GGA-PBE gives WMo4As4P (Cm) (ε_biax = +1.6% in the (001) plane) a computed energy band gap of 0.00 eV.
GGA-PBEsol gives rhombohedral barium titanium oxide (R3m) (ε_biax = -1% in the (0001) plane) a unit-cell edge length a of 5.593 Å, a c lattice constant of 6.969 Å, a density of 6.154 g/cm^3, a mean nearest-neighbor separation of 2.062 Å, a minimum distance from Ba to its nearest neighbors of 2.768 Å and a longest Ba–X distance (X = first-shell neighbor) of 2.892 Å. Experiment gives unstrained BaTiO3 (R3m) a = 5.655, c = 6.953 Å (diffraction). Experiment gives unstrained BaTiO3 (tetragonal, P4mm) a density of 6000 kg/m³.
LDA predicts that In5Sc3N8 (P-4) (remark: doubtful: it includes the strain energy of another functional's geometry) has a total-energy difference E − E(ordered Cmm2) of 1.288 meV/atom.
WC gives Ti4CoAlN2 (P-6m2) (-3% uniaxial strain along [0001]) an average volume per atom of 12.0 Å³/atom.